First-principles data

The (100) surface of MoNi2Si2 [P4/mbm] (6.7 Å film) was studied in r²SCAN, where its theoretical VBM–CBM gap equals 0.00 eV.

Within HSE, PtFe [#51] is found to have a theoretical VBM–CBM gap of 0.00 eV. Measurements on PtFe (P4/mmm) find a band gap of 0 eV (metallic, no gap).

Within r²SCAN, BaPd2Ga(010) surface [#59] (13.9 Å thin film) is found to have a theoretical VBM–CBM gap of 0.00 eV.

Within HSE, Fe2Pd8Sb(100) surface [#12] (13.3 Å thin film) is found to have a theoretical VBM–CBM gap of 0.00 eV.

Within rev-vdW-DF2, the (110) surface of Mg5PdAg4 [P4/mmm] (9.2 Å film) is found to have a theoretical VBM–CBM gap of 0.00 eV.

Within TASK, a sheet of Ga2TeSe [Pnma] (2 layers) is found to have a theoretical VBM–CBM gap of 2.13 eV. Experimentally, GaTe0.5Se0.5 (alloy, monoclinic, C2/m) has a band gap of 1.8 eV (nanostructure, photoluminescence).

Within GGA-PBEsol, LaRu(11-20) surface [#194] (4.9 Å thin film) is found to have a theoretical VBM–CBM gap of 0.00 eV.

ScPd5Ge2 [#71] was studied in optB88-vdW, where its theoretical VBM–CBM gap equals 0.00 eV.